First-principles data

Q: What does r2SCAN+rVV10 give for Sc8Co2Ru (C2/m)?
A: The shear modulus is 28 GPa and the Young's modulus is 76 GPa.

In the lab, SrSeO3 (P21/m) shows a volume of 15.29 Å³/atom (295 K, diffraction).
Task: estimate the optB86b-vdW result for monoclinic strontium selenite (SrSeO3) (P2_1/m, No. 11).
Answer: volume 15.3 Å³/atom

Q: What does r2SCANh give for monoclinic YTa3N6 (P2_1/m, No. 11)?
A: The net moment is 0.00 μB/atom.

Task: estimate the DFT (LDA) result for orthorhombic gallium antimonate (GaSbO4) (Cmmm, No. 65).
Answer: shear modulus 105 GPa and Young's modulus 272 GPa

Task: estimate the r2SCAN+D4 result for orthorhombic arsenic dioxide (AsO2) (Pnma, No. 62).
Answer: net moment 0.00 μB/atom

Task: estimate the DFT-r2SCAN result for rhombohedral ScHfN2 (R-3m, No. 166).
Answer: work function of the lowest termination of the easiest face where N is richest 1.94 eV

Q: What does RPBE give for the (10-10) face of hexagonal TmMn6Ga2Sn4 (P6/mmm, No. 191)?
A: The surface energy is 0.99 J/m2.

Task: estimate the DFT-r2SCAN result for the (11-20) face of rhombohedral BaCu4Ge2 (R-3m, No. 166).
Answer: surface energy 0.86 J/m2

Q: What does r2SCAN+rVV10 give for the (100) face of orthorhombic Ag2HgSI2 (Cmc2_1, No. 36)?
A: The surface energy is 0.23 J/m2.

Task: estimate the DFT-r2SCAN result for the (110) surface of LiPd2Sn (Fm-3m).
Answer: surface energy 0.97 J/m2

Task: estimate the the Bethe-Salpeter equation (on r2SCAN's bands, from HSE06's gap) result for tetragonal Li2MgZrO4 (I-4m2, No. 119) (gap: HSE06).
Answer: photon energy of the first bright exciton (counted from HSE06's gap) 4.76 eV

Task: estimate the DFT-r2SCAN result for the (012) face of orthorhombic Ti4ZnGa3 (Fmmm, No. 69).
Answer: surface energy 1.79 J/m2

Task: estimate the DFT-r2SCAN result for a neutral Nb vacancy in NbIrGe (Pnma) (Nb-rich).
Answer: defect formation energy 2.42 eV

Task: estimate the DFT-r2SCAN result for Y11CrF36 (P1).
Answer: density 5.17 g/cm³, energy above competing phases 61 meV/atom and cohesive energy 5.99 eV/atom

Q: What does DFT-r2SCAN give for the (0001) face of hexagonal Ru2Pt (P6_3/mmc, No. 194)?
A: The adsorption energy of O by r2SCAN is -0.74 eV, the adsorption energy of CO by r2SCAN is -2.01 eV and the adsorption energy of O less that of CO by r2SCAN is 1.266 eV.

Q: What does r2SCAN+rVV10 give for rhombohedral LiSbTe2 (R-3m, No. 166)?
A: The shear modulus is 22 GPa and the Young's modulus is 55 GPa.